Calculations on Pt3Ag in Pm-3m with LDA yield a lattice constant a of 3.918 Å, a density of 19.13 g/cm³ and a mean distance to the nearest neighbour of 2.771 Å. Experimentally, it has a = 3.9 Å (AuCu3 I type (L1_2)).
With GGA-PBE, we obtain for zinc-blende InSb in F-43m, no. 216 a volume of 36.6 Å³/atom. In experiments on InSb (F-43m), the volume is 33.85 Å³/atom (diffraction).
Calculations on B2 Fe1 Ni1 in Pmn2_1, no. 31 (biaxially strained by -1% in the (001) plane) with LDA yield a longest distance from B to its first shell of neighbours of 2.133 Å and a strain normal to the (001) plane of 0.858 %.
Calculations on Sc2AlAs3 in Immm with GGA-PBE yield a density of states within about 0.2 eV of the Fermi level of 0.178 states/eV per atom.
Calculations on Li2 Mn3 Ni1 O8 in R-3m, no. 166 (biaxially strained by -1% in the (0001) plane) with HSE (remark: not the ground state) yield a magnetic moment of 0.79 μB/atom. Measurements on unstrained LiNi0.5Mn1.5O4 (cation-ordered cubic spinel, P4332) find a saturation moment per atom of 0.4571 μB (powder, 2 K, VSM magnetization isotherm).
With GGA-PBEsol, we obtain for C15 EuPd2 a largest spin moment on one atom of 6.550 μB. Experiment gives it an ordered moment of 7 μB (single crystal, for Eu, magnetization).
Calculations on Li18Pb5Si3 in P3m1 with PET-OMat-S (machine-learned potential) yield a bulk modulus of 31 GPa.
With GGA-PBEsol, we obtain for MnFe2Sn in P4/mmm a density of 9.256 g/cm³, a mean distance to the nearest neighbour of 2.555 Å and a mean distance from the Sn site to its 8 nearest neighbours of 2.558 Å.
With GW (G0W0@PBE), we obtain for hexagonal GaN (+2% strain along the [1-100] axis, no transverse cell relaxation) a calculated band gap of 2.33 eV. As measured, unstrained GaN (P63mc) has a band gap of 3.44 eV (direct).
Calculations on C14 YOs2 in P6_3/mmc, no. 194 with r²SCAN yield a volume of 17.9 Å³/atom.
With GGA-PBEsol, we obtain for In1 N4 Sc2 Y1 in Pmm2, no. 25 (biaxially strained by -2% in the (001) plane) a volume of 12.0 Å³/atom.
With WC, we obtain for a 2D sheet of F1 K1 an electron affinity of 0.73 eV.
With GGA-PBE, we obtain for a sheet of MoS2 (remark: doubtful) a hole mass (harmonic mean over directions) of 3.139 m_e.
With GGA-PBEsol, we obtain for Al1 O4 P1 in I-4, no. 82 a hole mass (harmonic mean over directions) of 3.889 m_e.
With GGA-PBEsol, we obtain for Al4 Bi2 O9 in Pbam, no. 55 (under +4.5% shear between [001] and [010]) an energy relative to the unstrained cell of 6.147 meV/atom and a shear stress of 3.650 GPa.
With PET-OMat-S (machine-learned potential), we obtain for C2 Ca1 Hf1 Ni2 in P-4m2, no. 115 a shear modulus (Hill average) of 47.42 GPa, a Young's modulus (Hill average) of 126.4 GPa, an elastic constant C11 of 294.5 GPa, an elastic constant C12 of 78.80 GPa, an elastic constant C13 of 55.51 GPa and an elastic constant C33 of 195.7 GPa.
Calculations on Nb2CN in Imma (-0.5% uniaxial strain along [100]) with GGA-PBE yield a longest distance from C to its first shell of neighbours of 2.232 Å and a mean transverse strain of 0.129 %.
Calculations on ordered Sn0.5Ge0.25Si0.25 in R3m, no. 160 with LDA yield a lattice constant a of 4.216 Å, a lattice constant c of 21.15 Å, a density of 5.173 g/cm³, a mean distance to the nearest neighbour of 2.559 Å, a shortest distance from Ge to its first shell of neighbours of 2.523 Å and a longest distance from Ge to its first shell of neighbours of 2.623 Å.
With GGA-PBE, we obtain for NbMoAs4 in Cm (+2.4% uniaxial strain along [010], other dimensions held) a density of states within about 0.2 eV of the Fermi level of 0.507 states/eV per atom, an energy relative to the unstrained cell of 5.764 meV/atom and a uniaxial stress, positive in tension of 4.270 GPa.
Calculations on ordered W0.25Mo0.75S2 in Imm2, no. 44 (uniaxial [100] strain of -0.75%) with GFN1-xTB (tight binding) (remark: doubtful) yield a hole mass (harmonic mean over directions) of 1.202 m_e.
Calculations on Ba2 O6 Sn1 Ti1 in Amm2, no. 38 (biaxially strained by +1% in the (001) plane) with rigid-ion Morse (force field) (remark: doubtful) yield an energy relative to the unstrained cell of 2.697 meV/atom and a mean in-plane stress, positive in tension of 3.154 GPa.
Calculations on ordered Sn0.125Si0.375Ge0.5 in Cm, no. 8 (biaxially strained by +1.6% in the (001) plane) with r²SCAN yield an energy relative to the unstrained cell of 6.428 meV/atom and a mean in-plane stress, positive in tension of 2.727 GPa.
With PET-OMat-S (machine-learned potential), we obtain for Al5 Cu2 Ni3 in P4/mmm, no. 123 (uniaxial [110] strain of -1.5%) an energy relative to the unstrained cell of 1.320 meV/atom and a uniaxial stress, positive in tension of -2.252 GPa.
Calculations on La1 Lu1 O3 in P3m1, no. 156 with PBE+D3(BJ) yield a lowest optical phonon at the zone centre (negative if imaginary) of 100.8 cm⁻¹.